First-principles data

| Compound | Symmetry | System | Method | Bulk modulus B [GPa] | measured |
|---|---|---|---|---|---|
| NiIn2 | I4/mcm | - | r²SCAN | 77 | - |
| fcc La | Fm-3m | - | PET-OMAD-S (machine-learned potential) | 28 | bulk modulus 23.1 GPa (fcc) |
| IrCu2 | I4/mmm | - | PET-OMat-S (machine-learned potential) | 197 | - |
| B2C2La | P4/mbm | - | PET-OMAD-S (machine-learned potential) | 162 | - |
| Al2InSc | P4/mmm | - | PET-OMAD-S (machine-learned potential) | 77 | - |
| B3 BeS | - | uniaxial [111] strain of -3% | GGA-PBEsol | 105 | unstrained BeS (F-43m): bulk modulus 105 GPa |
| Al2Mo | P6/mmm | - | GGA-PBEsol | 162 | - |
| Cu3Au-type Pt3Zn | - | - | GGA-PBEsol | 247 | - |
| InAl2N3 | P3m1 | -3% biaxial strain in the (0001) plane | GGA-PBEsol | 206 | - |
| B1 MgO | - | (111)-plane biaxial strain: -3.6% | GGA-PBEsol | 200 | unstrained MgO (NaCl-type cubic, Fm-3m): bulk modulus 160 GPa (powder, 300 K, synchrotron XRD in diamond-anvil cell) |
| zinc-blende BeSe | F-43m | uniaxial [110] strain of +1.2% | GGA-PBEsol | 78 | unstrained BeSe (zincblende, F-43m): bulk modulus 92 GPa |
| rutile GeO2 | P42/mnm | - | GGA-PBEsol | 229 | bulk modulus 265 GPa (rutile) |
| CuInTe2 | I-42d | - | GGA-PBEsol | 51 | bulk modulus 45 GPa (at room temperature) |
| L21 GaPd2Sc | - | - | DFT-LDA | 162 | - |
| HfZrN2 | P-6m2 | - | GGA-PBEsol | 272 | - |
| HfNW | P3m1 | - | r²SCAN | 262 | - |